Calculated properties

compound; space group; system; observed; theory; remark; calculated VBM–CBM gap [eV]
zinc-blende ZnSe; F-43m; +3% biaxial strain in the (110) plane; unstrained ZnSe (zincblende, F-43m): band gap = 2.82 eV (direct); mBJ; -; 2.5
potassium tantalate; Pm-3m; biaxially strained by +1% in the (001) plane; unstrained KTaO3 (Pm-3m): band gap = 3.5 eV (powder, diffuse reflectance); HSE06@PBE; -; 3.9
rock-salt barium telluride; -; biaxially strained by -1% in the (110) plane; -; HSE06@PBE; -; 2.1
Cs2RbBiCl6; Fm-3m; -; -; PBE0@PBE; -; 5.7
SrSn3Te4; Pm-3m; -; -; PBEsol; doubtful: the gap is so narrow that the bands may be crossed or inverted; 0.1
alpha-GeTe; R3m; -; band gap = 0.6 eV (distorted rock salt); LDA; -; 0.5
molybdenum; -; at 10 GPa; Mo (Im-3m) at ambient pressure: band gap = 0 eV (a metal, no gap); LDA; -; 0.0
Rb2SiF6; Fm-3m; on the lattice of K2SiF6; -; r2SCAN; -; 9.1
CoCuIn2; Fm-3m; -; -; r2SCAN; -; 0.0
fluorite CdF2; Fm-3m; -1% uniaxial strain along [001]; unstrained CdF2 (Fm-3m): band gap = 8.0 eV (approximate value); r²SCAN+rVV10; -; 3.7
HfSiC2; P3m1; at 6 GPa; -; HSE06@PBE; -; 1.9
rock-salt AgCl; Fm-3m; at 6 GPa; AgCl (Fm-3m) at ambient pressure: band gap = 3.27 eV (indirect); GW (G₀W₀@PBE); -; 2.1
MgZnO2; P3m1; -; MgZnO2 (alloy, P63mc): band gap = 4.5 eV (film); PBEsol+D3; -; 1.9
GaBAsSb; R3m; (0001) in-plane biaxial strain of +2.4%, no out-of-plane cell relaxation; -; PBEsol; -; 0.5
TiTaCu2; P4/mmm; in the TiTaRu2 lattice; -; PBE; -; 0.0
Mg4H5F3; Imm2; -; -; PBE; -; 4.4
zinc-blende tin carbide; -; -; -; PBE; -; 0.6
zinc-blende beryllium telluride; -; -; band gap = 2.8 eV (zinc blende, 300 K, indirect, optical reflection); HSE06@PBE; -; 2.6
CaAl2Si2-type BaMg2As2; P-3m1; -; -; PBEsol; -; 1.0
TiSiC2; P3m1; [0001] axis strained uniaxially by +1%; -; HSE06; -; 1.7
scandium fluoride; Pm-3m; -; -; PBEsol; -; 6.2
rock-salt lithium chloride; -; biaxially strained by -1.5% in the (110) plane; unstrained LiCl (rock salt, Fm-3m): band gap = 9.4 eV (mostly low-temperature values); GW (G₀W₀@PBE); -; 9.0
calcium oxide; -; biaxially strained by +1.2% in the (001) plane; unstrained CaO (rocksalt, Fm-3m): band gap = 6.9 eV; HSE06; -; 5.1
wurtzite CdSe; P63mc; -; band gap = 1.75 eV (hexagonal); B3LYP; -; 1.9
Cu2O; Pn-3m; -1.5% biaxial strain in the (001) plane; unstrained Cu2O (cuprite, Pn-3m): band gap = 2.1 eV; GW (G₀W₀@LDA); -; 1.4
CuAu-ordered InGaP2; -; (001) in-plane biaxial strain of +3%, no out-of-plane cell relaxation; InGaP2 (phase not stated): band gap = 1.83 eV (p-type layer in tandem cell); HSE06@PBE; -; 1.4
SrIn4; I4/mmm; -; -; PBEsol; -; 0.0
BaHgO2; R-3m; -; -; LDA; -; 2.5
MgZnTe2; P-4m2; -; -; PBE; -; 1.6
hexagonal diamond silicon; -; (10-10) in-plane biaxial strain of +3%, no out-of-plane cell relaxation; unstrained Si (4-layer polytype, P63/mmc): band gap = 1.2 eV (optical transmission); B3LYP; -; 1.5
zinc telluride; -; at 1 GPa; ZnTe (F-43m) at ambient pressure: band gap = 2.26 eV (bulk); WC; -; 1.3
B2AsN; P-4m2; -; -; HSE06+D3(BJ); -; 0.6